Computed values

We ran MACE-MPA-0 (machine-learned potential) on SbGa2AlP4 in P-4m2 and found that its volume is 22.7 A^3/atom.

When Al2CuNi in P4/mmm, no. 123 ((100) biaxial strain, ε = -1%) is calculated with MACE-MPA-0 (machine-learned potential), the volume is 12.4 A^3/atom.

When MgMn4S6 in R-3 (-2.4% biaxial strain in the (0001) plane) is calculated with PET-OMat-S (machine-learned potential), the volume is 16.8 A^3/atom.

We ran rev-vdW-DF2 on lithium metasilicate (Li2SiO3) in Cmc21, no. 36 ((001) biaxial strain, ε = -2.4%) and found that its volume is 9.6 A^3/atom. Experiment gives unstrained Li2SiO3 (Cmc21) a volume of 9.84 Å³/atom (diffraction).

We ran PET-OMat-S (machine-learned potential) on Bi2O10SbTa in P4mm, no. 99 (at a pressure of 3 GPa) and found that its volume is 20.2 A^3/atom.

When As2Cl2RuW in P-6m2, no. 187 is calculated with PBE+D3(BJ), the volume is 17.9 A^3/atom.

We ran PET-OMAD-S (machine-learned potential) on AlAs2Sc in P3m1, no. 156 (at a pressure of 4 GPa) and found that its volume is 23.8 A^3/atom.

When cristobalite-type boron arsenate ((110) biaxial strain, ε = +1%) is calculated with GGA-PBEsol, the volume is 11.8 A^3/atom. Experimentally, unstrained BAsO4 (I-4) has a volume of 11.26 Å³/atom (diffraction).

We ran SevenNet-0 (machine-learned potential) on Cu2NiTe3 in P-6m2 and found that its volume is 24.8 A^3/atom.

We ran r²SCAN on O6PbSr2Ti in I4/m, no. 87 and found that its volume is 13.2 A^3/atom.

When silver niobate (AgNbO3) in Cmcm, no. 63 (under uniaxial strain of -1% in the [001] direction) is calculated with PET-OMAD-S (machine-learned potential), the volume is 11.9 A^3/atom. Experiment gives unstrained AgNbO3 (Pbcm) a volume of 12.15 Å³/atom (292 K, diffraction).

When Hg2Te3Zn in C2, no. 5 ((100) biaxial strain, ε = +2%) is calculated with PET-OMat-S (machine-learned potential), the volume is 32.6 A^3/atom.

We ran GGA-PBE on Fe3PtCo in P4mm and found that its volume is 12.7 A^3/atom.

When Al4As3P in P-43m is calculated with PBE+D3(BJ), the volume is 22.2 A^3/atom.

When AgAl5MoW in P4/mmm, no. 123 is calculated with DFT-LDA, the volume is 14.9 A^3/atom.

We ran MACE-MPA-0+D3(BJ) (machine-learned potential) on GaIn3Se4 in P3m1, no. 156 ((11-20) biaxial strain, ε = -0.5%) and found that its volume is 28.7 A^3/atom.